Calculated properties

Compound	Space group	Case	Theory	Result	lab value
Ba3ZrTi2O9	Cmmm	under uniaxial strain of -1.6% in the [100] direction	PET-OMAD-S (machine-learned potential)	total energy per atom referenced to zero strain 2.822 meV per atom; uniaxial stress σ (positive in tension) -4.300 GPa	-
NiFe	P4mm	-1% biaxial strain in the (001) plane	PET-OMat-S (machine-learned potential)	volume per atom 11.1 Å³/atom	unstrained NiFe (P4/mmm): volume = 11.49 Å³/atom (diffraction)